First-principles data

DFT-PBEsol gives BaCaN$_{12}$ (Pm) a mean electronic dielectric constant ε$_∞$ of 3.238 and a n$_∞$ (orientational average) of 1.799.
Stillinger-Weber (force field) gives CdHgS$_2$ (R3m) (at 1.5 GPa) a V/N of 24.4 Å^3/atom.
rVV10 predicts that CaCl$_2$N$_2$ (C2/m) (+2.4% (001) biaxial strain, out-of-plane dimension fixed) has a frequency of the lowest Γ-point optical mode (negative values denote imaginary frequencies) of 32.34 cm⁻¹.
optB88-vdW gives InGaSb2 (R3m) a calculated band-gap energy of 0.00 eV. When Ga0.5In0.5Sb (alloy, F-43m) is measured, the band gap is 0.34 eV.
DFT-PBEsol predicts that Br$_6$KNaSn$_2$ (R3) has a mean electronic dielectric constant ε$_∞$ of 5.007 and a n$_∞$ (orientational average) of 2.238.
AFQMC gives F$_3$Na$_2$Rb (Immm) an E$_{coh}$ of 3.831 eV/atom.
DFT (LDA) predicts that C$_2$KO$_6$Sc (R$\bar{3}$) has an E$_{form}$ of -2.38 eV/atom.
MACE-MPA-0 (machine-learned potential) predicts that AgMgNaS$_4$Sn (I$\bar{4}$) has a V/N of 25.5 Å^3/atom.
DFT-r2SCAN predicts that Nb3VP4 (P3m1) has a V/N of 15.6 Å^3/atom.
DFT-PBEsol predicts that In8PAs6Sb (R3m) has an isotropic shear modulus μ (Hill approximation) of 25.49 GPa, a VRH Young's modulus of 66.18 GPa, an elastic stiffness constant C$_{11}$ of 93.37 GPa, an elastic stiffness constant C$_{12}$ of 38.04 GPa, an elastic stiffness constant C$_{13}$ of 31.77 GPa and an elastic stiffness constant C$_{33}$ of 101.3 GPa.
vdW-DF-cx gives AuPtRhZr (Pmmm) (remark: doubtful: it includes the strain energy of another functional's geometry) an E$_{form}$ of -0.81 eV/atom.
DFT-HSE06 gives MgZnZr (P4/nmm) (ε$_{biax}$ = +2.4% in the (001) plane) a frequency of the lowest Γ-point optical mode (negative values denote imaginary frequencies) of 90.48 cm⁻¹.
r2SCAN+D3(BJ) predicts that VSe2 (P63/mmc) (on the lattice of VS2) has a frequency of the lowest Γ-point optical mode (negative values denote imaginary frequencies) of 41.12 cm⁻¹.
DFT-PBEsol predicts that HgSe$_4$SiTl$_2$ (I$\bar{4}$2m) (ε$_{biax}$ = +3% in the (100) plane) has a V/N of 27.1 Å^3/atom.
SCAN gives BiCsLi$_2$ (Pmmn) a V/N of 33.6 Å^3/atom.
PBEsol+DMFT predicts that full-Heusler Co$_2$GaMn (+4.5% strain along [111], no Poisson relaxation) has a calculated band-gap energy of 0.00 eV. In experiments on unstrained Co2GaMn (Fm-3m), the band gap is 0 eV (a metal, no gap).
DFT-PBEsol predicts that Ag$_2$Sb (Fm$\bar{3}$m) has a B$_0$ of 75 GPa.
DFT-r2SCAN gives AlAs$_5$GaInSb$_2$ (Cm) an E$_{form}$ of -0.11 eV/atom.
DFT-HSE06 gives AlIn$_2$N$_3$ (Cmc2$_1$) a calculated band-gap energy of 2.07 eV.
DFT-HSE06 predicts that CoCs$_2$Pd$_2$S$_4$ (Fmmm) has a calculated band-gap energy of 1.91 eV.
r2SCAN+rVV10 gives hexagonal boron nitride (+3.6% strain along [1$\bar{1}$00], no Poisson relaxation) an average nearest-neighbour interatomic distance of 1.462 Å, a d$_{min}$(B–first shell) of 1.462 Å and a largest B–ligand distance in the first coordination shell of 1.489 Å.
DFT-r2SCAN predicts that tantalum arsenide (TaAs) (I4$_1$md) has a V/N of 17.3 Å^3/atom.
DFT-r2SCAN gives F$_4$La$_2$Se$_2$Sr (I4/mmm) a static dielectric constant κ of 14.1.
DFT-r2SCAN predicts that Na2Be2PAs (P-6m2) has an effective mass of electrons of 0.55 m_0.